- RhCo [P4/mmm, No. 123]: PET-OMat-S (machine-learned potential) lowest optical phonon at the zone centre (negative if imaginary) 180.5 cm⁻¹
- Mg2InGa [P4/mmm, No. 123], neutral In_Mg center, 32-site supercell, all Δμ = 0 relative to the elemental phases: HSE06 (remark: doubtful: it includes the strain energy of another functional's geometry) defect formation energy 0.32 eV
- ZrAuZn2 [Fm-3m], (110) surface, 4.5 Å film: r²SCAN surface energy 1.15 J/m²
- Al8As3PSb4 [R-3m, No. 166]: r²SCAN energy of formation -0.11 eV per atom
- GeSi5 [P2, No. 3], neutral V_Ge center, 48-atom supercell, Ge-rich conditions: r²SCAN defect formation energy 3.95 eV
- Sc4AuAg2In [R-3m, No. 166], neutral Au_Sc center (14-fold site), 32 atoms/cell: r²SCAN+SOC density of states within about 0.4 eV of the Fermi level 0.649 states/eV per atom
- SrNbNO2 [Ima2]: r²SCAN computed widest gap near the Fermi level 1.888 eV, computed gap between filled and empty levels 1.888 eV [lab value: SrNbNO2 (alloy, I4/mcm): band gap = 1.9 eV (optical absorption edge)]
- LaPdIn [P31m, No. 157], neutral Pd_La center, 27-site supercell, all Δμ = 0 relative to the elemental phases: HSE06 (remark: doubtful: it includes the strain energy of another functional's geometry) defect formation energy 1.95 eV
- CdI2-type SiS2: rMS-RPBEl mean electron mass 0.39 electron masses
- CsCuS [Cmcm, No. 63]: optPBE-vdW hole mass (harmonic mean over directions) 0.674 m_e
- Al3InPSb3 [Pm, No. 6]: PET-OMat-S (machine-learned potential) bulk modulus 50 GPa
- Na3Pt10Si5 [R32, No. 155]: rVV10 density of states within about 0.4 eV of the Fermi level 0.365 states/eV per atom
- Sn3PbF12 [P4/mmm]: r²SCAN (remark: doubtful: the cell's symmetry or starting geometry may have kept it from a lower structure) hole mass (harmonic mean over directions) 0.546 m_e
- MnCu2Ga [Fm-3m, No. 225]: HSE06 computed band gap 0.00 eV
- LaYBC2 [I4mm, No. 107], (100) surface plane, 5.6 Å thin film: BEEF-vdW density of states within about 0.2 eV of the Fermi level 0.681 states/eV per atom
- Co2PtCu12Al [C2/m, No. 12], neutral Pt_Co center, 32 atoms/cell: GGA-PBEsol density of states within about 0.4 eV of the Fermi level 0.570 states/eV per atom, spin polarisation near the Fermi level -40.39 %, net spin moment of the cell 3.983 μB, largest spin moment on one atom 1.365 μB